Calculated properties

| Crystal | Symmetry | System | Theory | Remark | Result | experimental value |
|---|---|---|---|---|---|---|
| Sn<sub>2</sub>HfS<sub>6</sub> | - | sheet, lattice fixed to that of Sn<sub>2</sub>PtS<sub>6</sub> | PBEsol | - | frequency of the lowest Γ-point optical mode (negative values denote imaginary frequencies) 24.59 cm-1 | - |
| Fe<sub>3</sub>Ni | Cmmm | - | MACE-MPA-0 (machine-learned potential) | - | V/N 11.8 Å³/atom | - |
| Ba<sub>2</sub>Ga<sub>3</sub>Al<sub>4</sub>Ge | P-4m2 | - | PBEsol | - | V/N 22.1 Å³/atom | - |
| BaTi<sub>2</sub>AlO<sub>6</sub> | Cm | - | MACE-MPA-0 (machine-learned potential) | - | ΔH<sub>f</sub> -2.94 eV/atom | - |
| WTeO<sub>6</sub> | Cmmm | (100) in-plane biaxial strain of -1.6% | PBE0@PBE | - | computed band gap E<sub>g</sub> 3.83 eV | - |
| Pb<sub>4</sub>Mg<sub>2</sub>Se<sub>5</sub>Te | P-3m1 | - | r²SCAN | - | electron effective mass m* 0.26 m₀ | - |
| Li<sub>2</sub>TeCl<sub>6</sub> | P-31m | P-31m chemical order, 67% hetero-pairs | r2SCAN+D3(BJ) | - | V/N 22.8 Å³/atom | - |
| GeBiSbTe₄ | - | nanosheet | HSE06@PBE | - | CBM depth below vacuum 4.01 eV | - |
| Tl<sub>2</sub>MgFCl<sub>3</sub> | Immm | - | CHGNet 0.3.0 (machine-learned potential) | - | frequency of the lowest Γ-point optical mode (negative values denote imaginary frequencies) -124.0 cm-1 | - |
| Ag<sub>2</sub>InGaS<sub>4</sub> | I-42m | - | SCAN | - | computed band gap E<sub>g</sub> 0.77 eV | - |
| C5H8F4N2O | C2/c | - | LDA | - | V/N 8.0 Å³/atom | volume 9.04 Å³/atom (93 K, diffraction) |
| CdMnSe<sub>2</sub> | Cm | (001) in-plane biaxial strain of -1.6% | mBJ | - | electron effective mass m* 0.28 m₀ | - |
| RhSi<sub>4</sub>O<sub>10</sub> | P4/ncc | - | r2SCAN+rVV10 | - | V/N 13.4 Å³/atom | - |
| YAu<sub>4</sub>In | Cmmm | lattice fixed to that of YZn<sub>4</sub>In | r²SCAN | - | computed band gap E<sub>g</sub> 0.00 eV | - |
| Ti<sub>5</sub>Ta<sub>4</sub>Co | P4/mmm | - | PET-OMat-S (machine-learned potential) | without LO-TO splitting | top zone-centre optical mode 279 cm-1 | - |
| La<sub>4</sub>BiSbSe<sub>2</sub> | P2/m | - | r²SCAN | - | V/N 32.2 Å³/atom | - |
| Zn<sub>2</sub>HgS<sub>2</sub>Te | Cm | - | PBEsol | - | mean Zn-site bond distance (CN = 4) 2.441 angstrom | - |
| Co<sub>3</sub>Ni<sub>2</sub> | P4/mmm | - | EAM (force field) | - | bulk modulus 179 GPa | - |
| VPt3S3Se5 | P3m1 | - | MS0 | - | density of states within about 0.4 eV of the Fermi energy 0.211 states/eV per atom; spin polarisation in the vicinity of the Fermi level 52.17 %; maximum local spin moment 1.641 μB | - |
| CsTl<sub>2</sub>TaSe<sub>4</sub> | I-42m | - | r²SCAN | - | single-crystal elastic constant C13 6.24 GPa; single-crystal elastic constant C33 30.55 GPa; single-crystal elastic constant C44 2.84 GPa; Poisson's ratio ν<sub>H</sub> in the Hill approximation 0.346; longitudinal wave velocity of the polycrystalline aggregate 2.085 km/s; v<sub>t</sub> (polycrystal) 1.012 km/s | - |
| L21 Co<sub>2</sub>MnGa | - | -1.6% axial strain in the [110] direction | MGGAC | - | density of states within about 0.2 eV of the Fermi energy 0.660 states/eV per atom; average band velocity magnitude at E<sub>F</sub> 2.315 10⁵ m/s; spin polarisation in the vicinity of the Fermi level 13.24 %; maximum local spin moment 3.105 μB | unstrained Co2MnGa (L21, Fm-3m): ordered moment 3 μB (for Mn) |
| Bi<sub>3</sub>Se<sub>4</sub> | R-3m | - | SOGGA | doubtful: it includes the strain energy of another functional's geometry | ΔH<sub>f</sub> -0.30 eV/atom | formation enthalpy -204.5 kJ/mol (powder, 298 K, EMF of concentration cells) |
| Ta<sub>2</sub>W<sub>5</sub> | C2/m | (001) in-plane biaxial strain of +3% | LAK | - | density of states within about 0.2 eV of the Fermi energy 0.386 states/eV per atom | - |
| C<sub>14</sub>H<sub>8</sub>Hg<sub>2</sub>I<sub>4</sub>S<sub>6</sub> | P-1 | (001) in-plane biaxial strain of +1.5% | r2SCAN+D3(BJ) | - | computed E<sub>g</sub> (direct) 2.044 eV | - |